DFT results

TaTiW2 in F-43m by DFT (PBEsol) => heat of formation -0.05 eV/atom
Sn2WTeS8 in Pmm2 by DFT-LDA (remark: doubtful: the cells may differ in a second way, such as a distortion that only some of them made, so their differences needn't come from the stated change) => heat of formation -0.29 eV/atom
CoRu in P3m1 by DFT (PBEsol) => heat of formation 0.18 eV/atom
LiAg in Cmcm by r2SCAN meta-GGA => heat of formation -0.14 eV/atom
cubic AlAs by DFT (PBEsol) => heat of formation -0.44 eV/atom; vs experiment: formation enthalpy = -27.8 kcal/mol, or -0.603 eV/atom (298 K)
KPbAs in P63/mmc by MS2 (remark: doubtful: it includes the strain energy of another functional's geometry) => heat of formation -0.13 eV/atom
LaYSc2O6 in P-6m2 by SevenNet-0 (machine-learned potential) => heat of formation -3.54 eV/atom
Mo4Te3 in R-3m by DFT-LDA (remark: doubtful: it includes the strain energy of another functional's geometry) => heat of formation 0.34 eV/atom
HgBa2CuO4 in P4/mmm by DFT (PBE) (remark: doubtful: it includes the strain energy of another functional's geometry) => heat of formation -1.61 eV/atom
AgCd2AlTe4 in Amm2 by PBE+D4 (remark: doubtful: it includes the strain energy of another functional's geometry) => heat of formation -0.28 eV/atom
TaMoN2 in P-6 by r2SCAN meta-GGA (remark: doubtful: it includes the strain energy of another functional's geometry) => heat of formation -0.89 eV/atom
W4MoC5 in Cm by DFT (PBEsol) => heat of formation -0.24 eV/atom
Ta2Nb4C3 in C2/m, C2/m-type order, 44% pairs of dissimilar atoms by DFT (PBE) => heat of formation -0.58 eV/atom
PbAl2TiO6 in I-42m by LAK (remark: doubtful: it includes the strain energy of another functional's geometry) => heat of formation -2.65 eV/atom
WNi2Al in Fm-3m by PET-OMat-S (machine-learned potential) => heat of formation -0.15 eV/atom
B2 LiBr by DFT-LDA => heat of formation -1.55 eV/atom; vs experiment: LiBr (NaCl type, Fm-3m): formation enthalpy = -83.9 kcal/mol, or -1.82 eV/atom (298 K)
PbSi3CGe3 in Pmm2 by PET-OMAD-S (machine-learned potential) => heat of formation 0.29 eV/atom
InGaCuO4 in R3m by DFT (PBE) => heat of formation -1.32 eV/atom
AgAuClI in Pmm2 by PBE+D3(BJ) => heat of formation -0.19 eV/atom
ferroelectric LiTaO3 in R3c by MACE-MPA-0 (machine-learned potential) => heat of formation -2.88 eV/atom; vs experiment: formation enthalpy = -1416 kJ/mol (rhombohedral, powder, 298 K, oxide melt solution calorimetry with thermochemical cycle)
Ga4NP2As in R3m by PET-OMat-S (machine-learned potential) => heat of formation -0.23 eV/atom
Sn4C3Ge in P3m1 by SevenNet-0 (machine-learned potential) (remark: doubtful: it includes the strain energy of another functional's geometry) => heat of formation 0.74 eV/atom
Zn7HgSe6Te2 in Amm2 by r2SCAN+D3(BJ) (remark: doubtful: it includes the strain energy of another functional's geometry) => heat of formation -0.67 eV/atom
YGa5N6 in P-3m1 by WC (remark: doubtful: it includes the strain energy of another functional's geometry) => heat of formation -0.36 eV/atom
Pb3Si2C3 in P3m1 by PET-OMat-S (machine-learned potential) (remark: doubtful: it includes the strain energy of another functional's geometry) => heat of formation 0.55 eV/atom
ε-FeSi in P213 by r2SCAN meta-GGA => heat of formation -0.28 eV/atom; vs experiment: formation enthalpy = -78.9 kJ/mol, or -0.409 eV/atom (298 K)
defect chalcopyrite HgGa2Te4 by PBE+D3(BJ) => heat of formation -0.27 eV/atom
CoNiZnF6 in P42nm by PBE+U => heat of formation -2.44 eV/atom
W2Sn2SSe7 in P3m1 by MACE-MPA-0 (machine-learned potential) (remark: doubtful: it includes the strain energy of another functional's geometry) => heat of formation -0.24 eV/atom
NiAuSn2 in P-3m1 by PET-OMat-S (machine-learned potential) => heat of formation -0.23 eV/atom
Sn2BiNbO6 in P4/mmm by MS2 (remark: doubtful: it includes the strain energy of another functional's geometry) => heat of formation -1.35 eV/atom
HfWTi3C5 in R3m by DFT (PBE) => heat of formation -0.73 eV/atom